Calculated properties

1. AgCu2AsS4 [Fmm2]: MACE-MPA-0 (machine-learned potential) volume per atom 20 Å³ per atom
2. GeV5 [Cmmm, #65]: MACE-MPA-0 (machine-learned potential) volume per atom 13 Å³ per atom
3. Co4PdSc5 [P4/mmm, #123]: PBEsol volume per atom 15 Å³ per atom
4. CdZnO2 [C2/m]: PBEsol+D3 volume per atom 11 Å³ per atom
5. AgLa2LiO2Se2 [P-4m2, #115]: MACE-MPA-0 (machine-learned potential) volume per atom 20 Å³ per atom
6. Na2NbO4Tl [I-42m, #121]: PBEsol volume per atom 16 Å³ per atom
7. AsMo2S2 [P21/m, #11]: r²SCAN+rVV10 volume per atom 17 Å³ per atom
8. IrO6Sc2 [P42/mnm, #136]: PBEsol volume per atom 12 Å³ per atom
9. Li2O2Sr [P-3m1, #164]: MS1 volume per atom 12 Å³ per atom
10. Y2GaSn2 [C2/m]: PBEsol volume per atom 25 Å³ per atom
11. Ba2NbO6Tb [I4/m, #87]: MACE-MPA-0 (machine-learned potential) volume per atom 16 Å³ per atom [experimental value: volume = 15.19 Å³/atom (diffraction)]
12. NiSbTe [P213, #198]: r²SCAN volume per atom 21 Å³ per atom